MnGaNO (Pca21) by r2SCAN (remark: not the ground state) → total magnetic moment per atom 1.25 μB per atom
NiMn2S4 (C2/m) by PBEsol (remark: not the ground state) → mean atomic volume 13.3 Å³ per atom
Mn3ZnC2 (P63/mmc), spins alternating (11-20) planes by HSE06 → total magnetic moment per atom 0.00 μB per atom
Ta3Nb7 (C2/m), +0.5% biaxial strain in the (010) plane by r2SCAN → length of lattice vector a 13.70 Å, lattice constant b 4.639 Å, lattice parameter c 5.751 Å, density 10.96 g/cm3, average nearest-neighbor distance ⟨d_NN⟩ 2.842 Å, shortest Ta–neighbor distance in the first coordination shell 2.833 Å
C3H5NS2 (P-1), at 1.5 GPa by rVV10 → mean atomic volume 10.1 Å³ per atom [observed: C3H5NS2 (P-1) at ambient pressure: volume 11.34 Å³/atom (120 K, diffraction)]
Hf2PdSi2 (P4/mbm) by SevenNet-l3i5 (machine-learned potential) → wavenumber of the lowest-lying optical phonon at the Brillouin zone centre (negative if imaginary) 59.10 cm-1
HfNb2Si2C5 (P3m1) by r2SCAN → mean atomic volume 13.0 Å³ per atom
Cd2CuC10N4O8H14Cl4 (P-1) by BEEF-vdW → highest spin magnetic moment among all atomic sites 0.591 Bohr magnetons